Calculated properties

Formula; Space group; Case; Functional; Result; experimental value
ScCu2; I4/mmm, no. 139; -; DFT-PBE; V/N 15.3 Å3/atom; -
MgLi2In; Fm-3m, no. 225; keeping the MgAg2In lattice; DFT-PBEsol; "average nearest-neighbor distance ⟨dNN⟩ 2.875 Å; mean Li-site bond distance (CN = 8) 2.875 Å"; -
CoCuAl2; Fm-3m, no. 225; -; DFT-PBEsol; B0 162 GPa; -
zinc-blende ZnSe; F-43m; -1% biaxial strain in the (111) plane; Stillinger-Weber (force field); "strain energy 1.552 meV/atom; ⟨σ∥⟩ (tension positive) -1.097 GPa"; -
Nb2CSn; P63/mmc, no. 194; keeping the Nb2CAs lattice; DFT-r2SCAN; DOS within ~0.2 eV of EF 0.274 states/eV per atom; -
MgCN2; R-3m, no. 166; -; DFT-PBEsol; "elastic stiffness constant C13 60.44 GPa; elastic stiffness constant C33 382.1 GPa; elastic stiffness constant C44 2.87 GPa; Poisson's ratio (Hill) 0.385"; -
SiC; P3m1; at 7.5 GPa; PET-MAD-S 1.6 (machine-learned potential); V/N 10.0 Å3/atom; SiC (27-layer polytype, R3m) at ambient pressure: volume = 10.34 Å³/atom (diffraction)
Zn2AuGe; F-43m; -; DFT-r2SCAN; V/N 16.7 Å3/atom; -
SrHgO2; R-3m, no. 166; +1.5% (0001) biaxial strain, out-of-plane dimension fixed; DFT (LDA); "strain energy 3.818 meV/atom; ⟨σ∥⟩ (tension positive) 2.096 GPa"; -
KO3Cl phase II; -; -; DFT-PBEsol; "Hill-averaged shear modulus GH 10.74 GPa; VRH-averaged elastic modulus E 26.47 GPa; elastic stiffness constant C11 41.70 GPa; elastic stiffness constant C12 12.96 GPa; elastic stiffness constant C13 11.78 GPa"; -
rock-salt SrSe; Fm-3m; +6.75% shear strain between [001] and [110]; GW (G0W0@PBEsol); computed direct band gap 3.885 eV; unstrained SrSe (NaCl structure, Fm-3m): smallest direct gap = 4.47 eV (2 K, at X)
W; Im-3m; -; AM05; computed band gap 0.00 eV; band gap = 0 eV (a metal, no gap)